According to LDA, a two-dimensional structure of NbWN₂I₂ (space group Cm) (2 layers thick) has a DOS near EF (about ±0.2 eV) of 0.410 states/eV per atom.

At the rVV10 level, VMoO5 (space group P4/n) shows a DOS near EF (about ±0.4 eV) of 0.123 states/eV per atom, a spin polarization around the Fermi energy of 44.82 % and a largest local magnetic moment (spin contribution) of 0.579 μ_B. Experimentally, VMoO5 (P4/n) has an ordered moment of 0.41 μB (for V, 2 K, neutron powder diffraction).